According to LDA, sodium antimonate (P4/mbm, No. 127) (under an applied pressure of 8 GPa) has an a-axis length of 5.270 Å, a lattice parameter c of 3.882 Å, a calculated density of 5.937 g/cm3, a nearest-neighbor distance averaged over all atoms of 2.022 Å and an average distance from the Sb site to its 6 nearest neighbors of 1.940 Å. Experiment gives NaSbO3 (brizziite, R-3) at ambient pressure a density of 4.82 g/cm³ (specific gravity).

According to PBE, CoNi3B2 (Fmm2, No. 42) (+1.5% [001] uniaxial strain) has a net magnetic moment μ of 0.14 μ_B/atom.

At the PBE+U level, Ca2CoCrO5 (Cc) shows an average volume per atom of 12.5 Å3/atom.

According to WC, alpha-tin (Fd-3m, No. 227) (remark: doubtful) has a DOS within ~0.2 eV of E_F of 0.072 states/eV per atom.

According to r2SCAN, Pt3PdGe2Si2 (Pm, No. 6) has an a-axis length of 5.674 Å, a lattice parameter b of 3.628 Å, a lattice parameter c of 6.111 Å, a calculated density of 11.79 g/cm3, a nearest-neighbor distance averaged over all atoms of 2.446 Å and a cell angle beta (conventional cell) of 90.09 deg.

At the HSE06 level, a 2D form of ZnSnBr6 (biaxial in-plane strain ε = +1%) shows a theoretical min. direct gap of 3.234 eV.

According to PBE, Cs2TeI6 (Fm-3m) has a VRH shear modulus G of 3.67 GPa, a Young's modulus (Voigt–Reuss–Hill average) of 9.38 GPa, an elastic constant C11 of 10.72 GPa, an elastic constant C12 of 5.26 GPa and an elastic constant C44 of 4.47 GPa.

At the PBEsol level, Ga2AlN3 (P-3m1, No. 164) (under an applied pressure of 8 GPa) shows an electron effective mass of 0.28 mₑ.

At the PBE level, cesium manganese iodide (P63/mmc, No. 194) (applied [1-100]–[0001] shear of +1.2%) shows a maximum site-projected spin moment of 4.224 Bohr magnetons, a strain energy per atom of 0.021 meV atom⁻¹ and a shear stress component of 0.009 GPa. Experiment gives unstrained CsMnI3 (P63/mmc) an ordered moment of 3.7 μB (for Mn, at a low temperature, by neutron scattering).

At the PET-OMat-S (machine-learned potential) level, CuNiSe2 (P3m1, No. 156) (+1% biaxial strain parallel to (0001)) shows an average volume per atom of 19.1 Å3/atom.

At the PBE level, a sheet of BiSbSeTe2 (-1.5% uniaxial strain along a shortest lattice vector) shows a CBM depth below vacuum of 4.29 eV.

According to PBEsol, Cs2AgYCl6 (Fm-3m, No. 225) has a bulk elastic modulus of 28 GPa.

At the PBEsol level, Cs4PtPd (R-3m) shows an elastic constant C33 of 17.18 GPa, an elastic constant C44 of 6.97 GPa, a Poisson's ratio (Voigt–Reuss–Hill average) of 0.320, a polycrystalline longitudinal sound velocity of 1.909 km s⁻¹, a S-wave velocity of the polycrystalline material of 0.983 km s⁻¹ and a Debye temperature (elastic) of 93.18 K.

According to AM05, potassium iodide (Fm-3m, No. 225) (-1% [110] uniaxial strain) has a theoretical electronic band gap of 4.05 eV. In experiments on unstrained KI (Fm-3m), the band gap is 6.3 eV.

At the r2SCAN level, a 2D form of HfPtZr2Te8 (remark: doubtful: it includes the strain energy of another functional's geometry) shows a formation enthalpy of -0.78 eV/atom.

According to r2SCAN, TaC (Fm-3m) (on the lattice of PaC) has a DOS within ~0.2 eV of E_F of 0.510 states/eV per atom and a ⟨v_F⟩ of 6.767 10⁵ m/s.